Calculated properties

AgTlTe2 (silver thallium telluride) in I-4m2 was studied in PBEsol, where its computed band gap E_g equals 0.00 eV. In the lab, AgTlTe2 (phase not stated) shows a band gap of 0.6 eV.

Within HSE06@PBE, Ge3Si3N8 in Pm (uniaxial strain ε = -0.5% along [001]) is found to have a computed band gap E_g of 4.66 eV.

cubic BaTiO3 in Pm-3m was studied in LDA, where its computed band gap E_g equals 1.70 eV. In the lab, it shows a band gap of 3.41 eV (thermal gap from high-temperature equilibrium conductivity (above 600 C), conductivity minimum vs PO2).

Within optB88-vdW, Ba2ScNbO6 (barium scandium niobium oxide) in P4/mmm (biaxially strained by -3% in the (001) plane, cell otherwise fixed) is found to have a computed band gap E_g of 0.50 eV.

Within LAK, KCo2Zn9 in P6/mmm (at 9 GPa) is found to have a computed band gap E_g of 0.00 eV.

Within HSE06@PBE, InGa3N4 (indium gallium nitride) in Pm (uniaxial strain ε = -1% along [010]) is found to have a computed band gap E_g of 1.91 eV. Experimentally, In0.25Ga0.75N (alloy, wurtzite, P63mc) has a band gap of 2.71 eV (film, spectroscopic ellipsometry).

Mg3ZnO4 (magnesium zinc oxide) in P4/mmm was studied in PBEsol0, where its computed band gap E_g equals 5.17 eV.

Pb2ZrHfO6 in P4mm (-0.5% biaxial strain in the (001) plane) was studied in PBE, where its computed band gap E_g equals 2.25 eV.

Within r2SCAN+rVV10, Al2In2N3As in P3m1 is found to have a computed band gap E_g of 0.00 eV.

A-type Y2O3 was studied in GW (G₀W₀@PBE), where its computed band gap E_g equals 5.84 eV. Experiment gives Y2O3 (Ia-3) a band gap of 5.6 eV (approximate value).

SnGe (tin germanide) in R3m (biaxial ε_∥ = +2%, (0001) plane) was studied in RPBE, where its computed band gap E_g equals 0.00 eV.

Within PBEsol, CsErSe4 in P4/nbm (-0.8% uniaxial strain along [001]) (remark: not the ground state) is found to have a computed band gap E_g of 0.00 eV.

3R-WS2 was studied in LDA (VWN), where its computed band gap E_g equals 0.94 eV. In experiments on it, the optical gap is 2.07 eV (3R).

LuScO3 (lutetium scandium oxide) in R3m was studied in PBE0, where its computed band gap E_g equals 5.48 eV.

ScNbO4 (scandium niobium oxide) in P-4m2 was studied in GW (G₀W₀@PBE), where its computed band gap E_g equals 2.94 eV. In the lab, ScNbO4 (monoclinic wolframite-type, P2/c) shows a band gap of 4.8 eV (powder, UV-vis diffuse reflectance).

Within PBE0@PBE, LaLuAl2O6 (lanthanum lutetium aluminum oxide) in I-42m is found to have a computed band gap E_g of 6.29 eV.

Within PBE+D3, SrCaSn2O6 (strontium calcium tin oxide) in Fm-3m is found to have a computed band gap E_g of 0.80 eV.

Within rev-vdW-DF2, GeBiGaS4 in R3m (fixed GeBiSbS4 cell) is found to have a computed band gap E_g of 0.00 eV.

Within revPBE, FeMnF4 (iron manganese fluoride) in Cmmm (remark: doubtful: the gap is so narrow that the bands may be crossed or inverted) is found to have a computed band gap E_g of 0.11 eV.

HgCd3S2Te2 in P3m1 (fixed HgZn3S2Te2 cell) was studied in PBE, where its computed band gap E_g equals 0.00 eV.

Within WC, Mn3Fe3GaGe (manganese iron gallium germanide) in P4mm (biaxial ε_∥ = +2.25%, (001) plane) is found to have a computed band gap E_g of 0.00 eV.

A two-dimensional (2D) nanosheet of W2SSe3 was studied in SCAN, where its computed band gap E_g equals 1.67 eV.

Within LDA, scheelite-type KTcO4 (at 12 GPa) is found to have a computed band gap E_g of 3.05 eV.

A two-dimensional (2D) nanosheet of WSTe was studied in HSE06@PBE, where its computed band gap E_g equals 1.87 eV.